Simulation summary

3R-moly disulfide (space group R3m), freestanding sheet, 1L nanosheet by LDA => valence band maximum below the vacuum level 6.16 eV [observed: MoS2 (2H monolayer, P63/mmc): ionisation energy 6.02 eV (monolayer, UPS)]
O3-type NaCrS2 (space group R-3m), P substituting for S, 1 in 14 by AM05 => total magnetic moment per cell 20 μB, highest spin magnetic moment among all atomic sites 3.079 μB
HfRu, (110) film, about 11 Å thick, with Li for the outermost Hf by PBEsol => work function φ 3.94 eV
trigonal SnGe3 (space group P-3m1), Sb_Ge (site 2 of 3), on 1 of 24 sublattice sites by r2SCAN+D3(BJ)-ATM (remark: doubtful: it includes the strain energy of another functional's geometry) => energy of substitution 0.51 eV
monoclinic ZrTa2Nb3N6 (space group Cm), Zr_Ta× (site 1 of 2), pure-element reservoirs, 36-atom supercell by r2SCAN => formation enthalpy -1.07 eV
rhombohedral Ge7Si (space group R3m) by PBEsol => computed electronic gap between occupied and empty levels 0.167 eV
monoclinic LaLuTaNbO8 (space group P2) by PBEsol => ρ 7.832 g/cm³, mean nearest-neighbour (NN) spacing 1.983 Å, lattice constant a 5.163 Å, cell parameter along the b axis 5.534 Å, lattice constant c 5.345 Å, β (conventional cell) 96.53 °
TiCrN2 (space group P4/mmm), (110) surface, 8.4 Å film by PBE => work function φ 3.39 eV
rhombohedral MnTi2SnO6 (space group R3), V_Ti× (3-fold site), 40 atoms per supercell by PBEsol => computed widest gap in the density of states around EF 0.609 eV, computed electronic gap between occupied and empty levels 0.609 eV
tetragonal zircon BiVO4 (space group I41/amd), (110) surface, 5.2 Å film by r2SCAN+rVV10 => electron affinity (EA) 4.41 eV
vacancy-ordered double perovskite Cs2MoCl6 (space group Fm-3m), neutral Cs interstitial, 36-atom cell by PBE (remark: doubtful) => mean density of states in a window of roughly ±0.4 eV centred on EF 0.352 states/eV per atom, spin polarization ratio near the Fermi energy 99.93 %
Ir3PtAg4 (space group P-6m2) by PBE (remark: doubtful) => enthalpy of mixing ΔH_mix from the P-6m2 end members IrAg and PtAg 12.66 meV atom⁻¹